{"formula": "monoclinic ordered Ba₀.₅Sr₀.₅Bi₂O₆", "sg": "P2/m, no. 10", "xc": "MACE-MPA-0+D3(BJ) (machine-learned potential)", "average volume per atom [A^3/atom]": 17.2}
{"formula": "monoclinic Ta₂LuScO₈", "sg": "P2, no. 3", "xc": "MACE-MPA-0 (machine-learned potential)", "average volume per atom [A^3/atom]": 12.3}
{"formula": "SnCdS2", "sg": "P4mm", "case": "at 2 GPa", "xc": "r2SCAN+rVV10", "average volume per atom [A^3/atom]": 22.6}
{"formula": "InS", "sg": "C2/m", "xc": "PBE+D3(BJ)", "average volume per atom [A^3/atom]": 23.0, "experimental value": "InS (Pnnm): volume = 23.29 Å³/atom (diffraction)"}
{"formula": "Sc4CuAgAl2", "sg": "P4/mmm", "case": "-1% biaxial strain in the (001) plane", "xc": "MACE-MPA-0 (machine-learned potential)", "average volume per atom [A^3/atom]": 19.2}
{"formula": "Cu2GaAlO4", "sg": "P-3m1", "xc": "r2SCAN", "average volume per atom [A^3/atom]": 10.5}
{"formula": "monoclinic ordered Sn₀.₂₅Ge₀.₇₅Te", "sg": "C2/m, no. 12", "xc": "r2SCAN", "average volume per atom [A^3/atom]": 28.0}
{"formula": "CSi3", "sg": "P3m1", "case": "+2.4% biaxial strain in the (0001) plane", "xc": "PBE", "average volume per atom [A^3/atom]": 15.5}